DFT results

When a neutral Ir vacancy in BaIr2 (P4332) (24-atom cell) is calculated with PBEsol, the density of states N(E) averaged over approximately EF ± 0.4 eV is 0.722 states/eV per atom.

When a neutral V_Au center in trigonal Mg3La3PdAu2 (No. 157) (periodic cell with 54 atoms) is calculated with HISS, the density of states N(E) averaged over approximately EF ± 0.4 eV is 0.704 states/eV per atom.

When V6RhPt (Pm-3) is calculated with AM05, the density of states N(E) averaged over approximately EF ± 0.4 eV is 1.151 states/eV per atom.

We ran PBEsol on rhombohedral ZrNbFeCo3 (No. 160) and found that its density of states N(E) averaged over approximately EF ± 0.4 eV is 1.249 states/eV per atom, its spin polarization around the Fermi energy is -10.77 % and its energy of mixing ΔE_mix (reference states: ZrNbCo4 and ZrNbFe4, both in space group F-43m) is -6.431 meV per atom.

When Pb substituting for In in Mg3In (P63/mmc) (1 in 12) is calculated with rVV10, the density of states N(E) averaged over approximately EF ± 0.4 eV is 0.440 states/eV per atom.

When tetragonal CaPdPtGe2 (No. 119) is calculated with HSEsol, the density of states N(E) averaged over approximately EF ± 0.4 eV is 0.399 states/eV per atom.

When a Cd_Ta center in L12 TaRh3 (1 out of 8) is calculated with OFR2, the density of states N(E) averaged over approximately EF ± 0.4 eV is 0.700 states/eV per atom.

When cubic Nb6FeRh (No. 200) is calculated with mBEEF, the density of states N(E) averaged over approximately EF ± 0.4 eV is 0.781 states/eV per atom.

When a neutral Ti_Al center in full-Heusler TiMn2Al (periodic cell with 32 atoms) is calculated with PBEsol, the density of states N(E) averaged over approximately EF ± 0.4 eV is 0.797 states/eV per atom, the spin polarization around the Fermi energy is -64.07 % and the largest local magnetic moment (spin contribution) is 1.684 Bohr magnetons.

When a Bi_Sb center in hexagonal Ca5Sb3 (No. 193) (1 out of 12) is calculated with MS-PBEl, the density of states N(E) averaged over approximately EF ± 0.4 eV is 0.267 states/eV per atom.

We ran SOGGA11 on monoclinic Ba2Ti6O13 (No. 12) and found that its density of states N(E) averaged over approximately EF ± 0.4 eV is 0.328 states/eV per atom.

When V substituting for Ta (next to 8 Mo and 6 Ta) in Ta3Mo5 (I4mm) (1 in 12) is calculated with r2SCAN, the density of states N(E) averaged over approximately EF ± 0.4 eV is 0.516 states/eV per atom.

When cubic Zr6AuGa (No. 200) is calculated with HSE06, the density of states N(E) averaged over approximately EF ± 0.4 eV is 0.688 states/eV per atom.

We ran r2SCAN on hexagonal HfRh3Ge2 (No. 194) and found that its density of states N(E) averaged over approximately EF ± 0.4 eV is 0.301 states/eV per atom.

When a Cd_Pd center (site 4 of 4) in tetragonal Pd9ZnBi2 (No. 123) (with 11.1% cadmium) is calculated with PBEsol, the density of states N(E) averaged over approximately EF ± 0.4 eV is 0.473 states/eV per atom.

We ran r²SCAN+D3(BJ)-ATM on an I_Te center (site 3 of 4) in monoclinic Mo3VS4Te4 (No. 6) (1 out of 8) and found that its density of states N(E) averaged over approximately EF ± 0.4 eV is 0.416 states/eV per atom.

When an Au_Cu center in cubic ZrCo4Cu (No. 216) (1 out of 4) is calculated with optB86b-vdW, the density of states N(E) averaged over approximately EF ± 0.4 eV is 1.254 states/eV per atom, the spin polarization around the Fermi energy is -60.26 %, the net spin magnetization integrated over the cell is 17.79 Bohr magnetons and the largest local magnetic moment (spin contribution) is 1.232 Bohr magnetons.

When Ba2Zn4In3Sn (C222) is calculated with HSE06, the density of states N(E) averaged over approximately EF ± 0.4 eV is 0.346 states/eV per atom.

We ran rVV10 on a Br_Te center in tetragonal Zr3Te2 (No. 139) (1 out of 10) and found that its density of states N(E) averaged over approximately EF ± 0.4 eV is 0.737 states/eV per atom.

We ran r2SCAN on a neutral V_Ge center (12-fold site) in trigonal Hf10Ge7 (No. 162) (periodic cell with 34 atoms) and found that its density of states N(E) averaged over approximately EF ± 0.4 eV is 0.597 states/eV per atom.

We ran HISS on MgLa2Sn8 (P4/mmm) and found that its density of states N(E) averaged over approximately EF ± 0.4 eV is 0.442 states/eV per atom.

We ran PBEsol on a Sn_In center (next to 3 Co, 3 Cu and 3 In) in hexagonal CoCuIn2 (No. 191) (1 out of 18) and found that its density of states N(E) averaged over approximately EF ± 0.4 eV is 0.702 states/eV per atom, its spin polarization around the Fermi energy is -50.91 %, its net spin magnetization integrated over the cell is 8.339 Bohr magnetons and its largest local magnetic moment (spin contribution) is 1.015 Bohr magnetons.

When a neutral V_Hf center in tetragonal ordered Hf0.5Ti0.5C (No. 129) (periodic cell with 32 atoms) is calculated with WC, the density of states N(E) averaged over approximately EF ± 0.4 eV is 0.241 states/eV per atom.

We ran BEEF-vdW on orthorhombic Zn5IrPd10 (No. 71) and found that its density of states N(E) averaged over approximately EF ± 0.4 eV is 0.770 states/eV per atom.

We ran r²SCAN+SOC on orthorhombic YRhGe (No. 62) and found that its density of states N(E) averaged over approximately EF ± 0.4 eV is 0.477 states/eV per atom.

We ran PBEsol on a Sn_Al center in rhombohedral Ba2Mg3Al (No. 166) (1 out of 4) and found that its density of states N(E) averaged over approximately EF ± 0.4 eV is 0.781 states/eV per atom.

We ran PBEsol on a neutral V_Pt center in hexagonal MgPt2Ga (No. 194) (periodic cell with 32 atoms) and found that its density of states N(E) averaged over approximately EF ± 0.4 eV is 0.380 states/eV per atom.

When Mo7Ag (P4/mmm) is calculated with SG4, the density of states N(E) averaged over approximately EF ± 0.4 eV is 0.833 states/eV per atom.

We ran r2SCAN on a neutral V_In center (3-fold site) in tetragonal BaPtIn5 (No. 123) (periodic cell with 28 atoms) and found that its density of states N(E) averaged over approximately EF ± 0.4 eV is 0.402 states/eV per atom.

We ran r²SCAN+rVV10 on a Fe_Ru center in tetragonal V5RuGe2 (No. 115) (1 out of 4) and found that its density of states N(E) averaged over approximately EF ± 0.4 eV is 0.577 states/eV per atom.

When tetragonal FeB (No. 141) is calculated with PBEsol, the density of states N(E) averaged over approximately EF ± 0.4 eV is 0.698 states/eV per atom, the spin polarization around the Fermi energy is -60.06 % and the largest local magnetic moment (spin contribution) is 1.360 Bohr magnetons. Experiment gives FeB (Pnma) an ordered moment of 1.1 μB (for Fe, 4 K, magnetisation).

When Ni substituting for Co in EuCo2P2 (I4/mmm) (1 in 10) is calculated with r2SCAN (remark: doubtful: it relaxed to a cell whose proportions differ from the given one's by over 8%), the density of states N(E) averaged over approximately EF ± 0.4 eV is 0.976 states/eV per atom, the spin polarization around the Fermi energy is 56.34 %, the net spin magnetization integrated over the cell is 41.47 Bohr magnetons and the largest local magnetic moment (spin contribution) is 6.791 Bohr magnetons.